DFT results

Bi3Se4 in R-3m, rhombohedral
functional: rVV10
average DOS within approximately ±0.4 eV of the Fermi level: 0.412 states/eV per atom

AuSr2 (001) in Pnnm, orthorhombic, 6.7 Å film
functional: HSE06 hybrid DFT
average DOS within approximately ±0.2 eV of the Fermi level: 0.663 states/eV per atom

Pt3V in Pm-3m, cubic
functional: MS0
average DOS within approximately ±0.4 eV of the Fermi level: 1.034 states/eV per atom
spin polarization near EF: 66.96 %
largest local magnetic moment (spin contribution): 1.647 μ_B
experimental value: Pt3V (phase not stated): ordered moment = 1 μB (for V, 1.7 K, atomically ordered)

GaCr2C (11-20) in R3m, rhombohedral, 7.1 Å film
functional: r2SCAN meta-GGA
remark: doubtful
work function Φ: 4.15 eV

AgCuGa in P-6m2, neutral Ag-on-Cu antisite, 36-atom cell
functional: r2SCAN+D3(BJ)
remark: doubtful
average DOS within approximately ±0.4 eV of the Fermi level: 0.270 states/eV per atom

ZnSiP2 in C2, monoclinic
functional: MACE-MPA-0 (machine-learned potential)
bulk modulus B0: 88 GPa
experimental value: ZnSiP2 (I-42d): bulk modulus = 97.5 GPa (powder)

Ba2SrWO6 in C2/m, P substituting for O (5-fold site), 1 in 24
functional: HSE06 hybrid DFT
lattice parameter a: 10.48 Å
b: 6.016 Å
lattice parameter c: 6.157 Å
mean separation between the doped site and its nearest neighbour (NN): 2.501 Å
change in cell volume per atom: 3.955 %

ordered Hf0.6Zr0.4C in I4/mmm, tetragonal
functional: HSE06 hybrid DFT
computed band-gap energy: 0.00 eV

AgSr2 (100) in Pnma, orthorhombic, 8.8 Å film
functional: r2SCAN+SOC
E_surf: 0.46 J/m2

Pd2TeSe6 in P-31m, trigonal
functional: HSE12s
computed band-gap energy: 0.00 eV

EuGa4 in I4/mmm, (100) surface, 6.5 Å film
functional: r2SCAN meta-GGA
E_surf: 0.82 J/m2

Mo3TiSe6Te2 in Imm2, orthorhombic, point defect As_{Se} (next to 3 Mo), 1 in 12
functional: DFT-LDA
remark: doubtful: it includes the strain energy of another functional's geometry
ΔE_sub: 1.41 eV